Calculated properties

r2SCAN meta-GGA predicts that Ru$_{3}$NiAl$_{4}$ in Cmmm, no. 65 (ε_[001] = -0.8%, uniaxial) has a volume of 13 Å³ per atom. DFT (PBEsol) predicts that Li$_{3}$NbS$_{2}$Se$_{2}$ in Cmm2, no. 35 (-0.8% (100) biaxial strain) has a volume of 28 Å³ per atom. r2SCAN meta-GGA predicts that Mn$_{5}$B$_{2}$ in C2/c, no. 15 (ε_[010] = +2%, uniaxial) has a volume of 11 Å³ per atom. r2SCAN meta-GGA predicts that Mg3Cd2HgSe6 in P3m1 (at 4 GPa) has a volume of 26 Å³ per atom. r2SCAN meta-GGA predicts that Co$_{5}$CuTi$_{6}$ in Cmmm, no. 65 (-1% (100) biaxial strain) (remark: doubtful) has a volume of 13 Å³ per atom. vdW-DF2 predicts that SrLaBiZrO6 in R3 has a volume of 17 Å³ per atom. DFT (PBEsol) gives Sc$_{4}$SeTe$_{2}$ in R-3m, no. 166 a volume of 24 Å³ per atom. r2SCAN+D3(BJ) predicts that SnPt$_{2}$S$_{3}$Se$_{3}$ in P3m1, no. 156 (-1.6% (0001) biaxial strain) has a volume of 21 Å³ per atom. DFT (PBEsol) gives CdGe$_{4}$Se$_{5}$ in I4/mmm, no. 139 a volume of 22 Å³ per atom. HSE06 hybrid DFT gives rock-salt GaN (-1.5% (110) biaxial strain) a volume of 9 Å³ per atom. As measured, unstrained GaN (P63mc) has a volume of 11.52 Å³/atom (diffraction). PET-OMat-S (machine-learned potential) gives NiCdF$_{6}$ in R-3, no. 148 (ε_[0001] = -1%, uniaxial) a volume of 13 Å³ per atom. DFT (PBEsol) predicts that Chevrel-phase Mo$_{3}$Te$_{4}$ has a volume of 25 Å³ per atom. As measured, it has a volume of 24.94 Å³/atom (293 K, diffraction). MACE-MPA-0 (machine-learned potential) predicts that BaMg$_{3}$Ge$_{8}$O$_{20}$ in Pm, no. 6 has a volume of 11 Å³ per atom. non-SCC DFTB (tight binding) predicts that moganite (SiO$_{2}$) (-0.8% (010) biaxial strain) has a volume of 12 Å³ per atom. In the lab, unstrained SiO2 (C2/c) shows a volume of 12.67 Å³/atom (298 K, diffraction). DFT-LDA gives C18H18Br2N2O2 in P-1 (at 2 GPa) a volume of 8 Å³ per atom. Experimentally, C18H18Br2N2O2 (P-1) at ambient pressure has a volume of 10.70 Å³/atom (296 K, diffraction). DFT (PBEsol) predicts that Na₃AuTe₂ in No. 214 has a volume of 30 Å³ per atom.